Crystal; Space group; experiment; Method; Result
Ba2 Ca1 O6 W1; #87; -; HSE06; magnetic moment per atom 0.0 μ_B/atom
Ra1 S3 Zr1; #221; -; r2SCAN+rVV10; formation enthalpy -2.1 eV atom⁻¹
ThCr2Si2-type BaNi₂As₂; -; -; PBEsol; cell volume per atom 19 Å³/atom
CsTiI3; P63/mmc; -; r2SCAN+rVV10; cell volume per atom 39 Å³/atom
trirutile CoSb₂O₆; -; -; r2SCAN+U+rVV10; formation enthalpy -1.6 eV atom⁻¹
TiPt2; Immm; -; r2SCAN; formation enthalpy -0.9 eV atom⁻¹
Fe3 O6 V1; #146; -; r2SCAN; formation enthalpy -1.9 eV atom⁻¹
S4 Ta1 Tl3; #217; -; r2SCAN; "volumetric mass density 6.59 g/cm3; energy above the convex hull of competing phases -54 meV atom⁻¹; cohesive energy of the solid 4.07 eV atom⁻¹"
Bi2 O3; #114; -; PBE; magnetic moment per atom 0.0 μ_B/atom
Ir1 K3 Li1 O4; #15; -; r2SCAN; "volumetric mass density 4.30 g/cm3; energy above the convex hull of competing phases -40 meV atom⁻¹; cohesive energy of the solid 4.03 eV atom⁻¹"
Sn4P3; R-3m; density 5.87 g/cm³ (As3Sn4 type, X-ray diffraction); PBE; "volumetric mass density 5.63 g/cm3; energy above the convex hull of competing phases -25 meV atom⁻¹; cohesive energy of the solid 3.35 eV atom⁻¹; N(EF) 0.27 per eV per atom"
LiAsSe2; Cc; volume 21.74 Å³/atom (100 K, diffraction); r2SCAN+D4; cell volume per atom 22 Å³/atom
PON; I212121; -; r2SCAN+rVV10; cell volume per atom 12 Å³/atom
Cr1 H3 K1; #221; -; r2SCAN; magnetic moment per atom 0.8 μ_B/atom
Rh2 Y1; #227; -; r2SCAN; magnetic moment per atom 0.0 μ_B/atom
CoCrAs2S2; P21; -; r2SCAN; formation enthalpy -0.5 eV atom⁻¹